Simulation summary

monoclinic Al2B4N5P (space group #8), at 1.5 GPa
functional: r2SCAN+rVV10
lattice constant a: 14.51 angstrom
lattice constant b: 2.574 angstrom
c-axis length: 8.125 angstrom
mass density: 2.380 g/cm^3
mean nearest-neighbour distance: 1.542 angstrom
shortest Al–X distance (X in the first shell): 1.736 angstrom

tetragonal SnSi2C3 (space group #119)
functional: GGA-PBEsol
lattice constant a: 3.231 angstrom
c-axis length: 13.82 angstrom
mass density: 4.855 g/cm^3
mean nearest-neighbour distance: 1.947 angstrom
shortest C–X distance (X in the first shell): 1.906 angstrom
first-shell C bond distance (max.): 2.133 angstrom

tetragonal Ti2PbSrO6 (space group #121), +1% biaxial strain in the (001) plane
functional: GGA-PBEsol
lattice constant a: 5.573 angstrom
c-axis length: 7.781 angstrom
mass density: 6.688 g/cm^3
mean nearest-neighbour distance: 2.105 angstrom
shortest Sr–X distance (X in the first shell): 2.684 angstrom
first-shell Sr bond distance (max.): 2.855 angstrom

ZrSnS2Se2 (space group P3m1), +2% uniaxial strain along [1-100]
functional: PBE+D3(BJ)
lattice constant a: 3.771 angstrom
c-axis length: 11.74 angstrom
mass density: 5.022 g/cm^3
mean nearest-neighbour distance: 2.619 angstrom
shortest Sn–X distance (X in the first shell): 2.600 angstrom
first-shell Sn bond distance (max.): 2.714 angstrom

trigonal PbBrI (space group #156), +1.6% biaxial strain in the (0001) plane
functional: rev-vdW-DF2
lattice constant a: 4.567 angstrom
c-axis length: 6.518 angstrom
mass density: 5.841 g/cm^3
mean nearest-neighbour distance: 3.137 angstrom
shortest Pb–X distance (X in the first shell): 3.081 angstrom
first-shell Pb bond distance (max.): 3.249 angstrom

trigonal InAgB2C2 (space group #164), at 3 GPa
functional: GGA-PBEsol
lattice constant a: 2.800 angstrom
c-axis length: 9.452 angstrom
mass density: 6.945 g/cm^3
mean nearest-neighbour distance: 1.986 angstrom
average Ag-site bond length (18 nearest neighbors): 2.707 angstrom

trigonal YGe2SbTe5 (space group #156)
functional: rev-vdW-DF2
lattice constant a: 4.276 angstrom
c-axis length: 17.21 angstrom
mass density: 6.056 g/cm^3
mean nearest-neighbour distance: 2.980 angstrom
shortest Te–X distance (X in the first shell): 2.926 angstrom
first-shell Te bond distance (max.): 3.267 angstrom

monoclinic Cu8Cs3Se6 (space group #12)
functional: GGA-PBEsol
lattice constant a: 18.79 angstrom
lattice constant b: 3.977 angstrom
c-axis length: 10.37 angstrom
mass density: 6.250 g/cm^3
mean nearest-neighbour distance: 2.585 angstrom
lattice angle β of the conventional cell: 108.8 degrees
experiment: a = 19.076, b = 4.078, c = 10.449 Å (diffraction, on the paper's own axes)

trigonal Pt6GeSi2 (space group #157), +1.5% biaxial strain in the (0001) plane
functional: GGA-PBEsol
lattice constant a: 6.697 angstrom

tetragonal NiPrB4 (space group #139)
functional: GGA-PBE
lattice constant a: 7.708 angstrom
c-axis length: 8.662 angstrom
experiment: a = 7.683, c = 8.67 Å (298 K)

trigonal Si2CGe (space group #156)
functional: GGA-PBEsol
lattice constant a: 3.379 angstrom
c-axis length: 18.05 angstrom
mass density: 3.932 g/cm^3
mean nearest-neighbour distance: 2.052 angstrom
shortest C–X distance (X in the first shell): 1.893 angstrom
first-shell C bond distance (max.): 2.025 angstrom

InSb3Te6, 2D sheet
functional: GGA-PBEsol
lattice constant a: 4.242 angstrom
lattice constant b: 7.290 angstrom
mean nearest-neighbour distance: 2.972 angstrom
out-of-plane distance between the outermost atoms: 7.297 angstrom

trigonal PbGe5C2 (space group #156), at 1.5 GPa
functional: rev-vdW-DF2
lattice constant a: 3.511 angstrom
c-axis length: 27.76 angstrom
mass density: 6.660 g/cm^3
mean nearest-neighbour distance: 2.195 angstrom
shortest C–X distance (X in the first shell): 1.971 angstrom
first-shell C bond distance (max.): 2.218 angstrom

rhombohedral ordered Hf0.5Zr0.5O2 (space group #166), at 4.5 GPa
functional: r²SCAN
lattice constant a: 3.561 angstrom
c-axis length: 17.44 angstrom
mass density: 8.681 g/cm^3
mean nearest-neighbour distance: 2.171 angstrom
shortest O–X distance (X in the first shell): 2.164 angstrom
first-shell O bond distance (max.): 2.196 angstrom

M'-yttrium tantalate, at 5 GPa
functional: GGA-PBE
lattice constant a: 5.111 angstrom
lattice constant b: 5.425 angstrom
c-axis length: 5.298 angstrom
mass density: 7.598 g/cm^3
mean nearest-neighbour distance: 1.981 angstrom
shortest Y–X distance (X in the first shell): 2.282 angstrom
experiment: YTaO4 (M' monoclinic, P2/c): density 7.55 g/cm³ (lightly doped phosphor); YTaO4 (P2/c): a = 5.109, c = 5.296 Å (powder, synchrotron X-ray diffraction, on the paper's own axes)

orthorhombic WCoP (space group #62)
functional: GGA-PBE
lattice constant a: 5.790 angstrom
lattice constant b: 3.759 angstrom
c-axis length: 6.754 angstrom
mass density: 12.37 g/cm^3
mean nearest-neighbour distance: 2.256 angstrom
shortest W–X distance (X in the first shell): 2.383 angstrom